| crystal | symmetry | case | functional | result | experiment |
|---|---|---|---|---|---|
| TiO2 | Fm-3m | on the lattice of HfO2 | LDA | electron effective mass 0.80 m0 | unstrained TiO2 (anatase, I41/amd): electron mass = 1 m_e (smallest effective mass, slightly oxygen-deficient) |
| Cs2PtI6 | Fm-3m | - | PET-OMat-S (machine-learned potential) | average volume per atom 45.3 A^3/atom | volume = 40.73 Å³/atom (diffraction) |
| sodium manganese nickel fluoride Na2MnNiF6 | R-3 | - | PBE+U | a-axis lattice constant 5.658 angstrom; c 13.92 angstrom | - |
| Li2HOCl | Pnma | +2.4% biaxial strain in the (001) plane, other dimensions held | HSE06@PBE | computed bandgap energy 6.84 eV | - |
| In3ScO6 | R3 | on the lattice of In3GaO6 | GGA-PBE | electron effective mass 0.27 m0 | - |
| CaCu5-type LaNi5 | P6/mmm | +1% (0001) biaxial strain | GGA-PBEsol | average volume per atom 13.8 A^3/atom | unstrained LaNi5 (P6/mmm): volume = 14.42 Å³/atom (diffraction) |
| SnWS4 | P2/m | at 2 GPa | r2SCAN+rVV10 | average DOS within approximately ±0.2 eV of the Fermi level 0.270 states/eV per atom | - |
| SnSi3CGe3 | Cm | - | GGA-PBEsol | average volume per atom 19.4 A^3/atom | - |
| NaMgPO3 | Cmcm | - | GGA-PBEsol | formation energy from the elements -1.66 eV/atom | - |
| CdZn3SSe3 | R3m | [1-100] axis strained uniaxially by +1% | r²SCAN | c 9.899 angstrom; calculated density 5.121 g/cm3; mean nearest-neighbour distance 2.423 angstrom; shortest Zn–X distance (X in the first shell) 2.369 angstrom; d_max from Zn to its first coordination shell 2.474 angstrom; average transverse strain -0.307 % | - |
| Zr2GeSiO8 | Cmmm | - | GGA-PBE | formation energy from the elements -2.60 eV/atom | - |
| cubic KMnF3 | - | - | SevenNet-0 (machine-learned potential) | modulus of rigidity (Hill average) 26.55 GPa; Hill Young's modulus E_H 68.54 GPa; ν (Hill average) 0.291; polycrystalline longitudinal sound velocity 5.274 km s⁻¹; polycrystalline transverse sound velocity 2.864 km s⁻¹; Debye temperature from elastic wave velocities 381.6 K | shear modulus = 32.5 GPa (VRH average of elastic constants of Aleksandrov et al.), Poisson's ratio = 0.294 (cubic perovskite, 298 K, Hill average of single-crystal elastic constants, ultrasonic pulse), longitudinal speed of sound = 5.581 km/s (cubic perovskite, 298 K, Hill average of single-crystal elastic constants, ultrasonic pulse), transverse speed of sound = 3.014 km/s (perovskite, single crystal, 298 K, Hill average of single-crystal constants, ultrasonic pulse), Debye temperature = 408.7 K (cubic perovskite, 298 K, from elastic constants, from room-temperature elastic constants, Hill average, ultrasonic pulse) |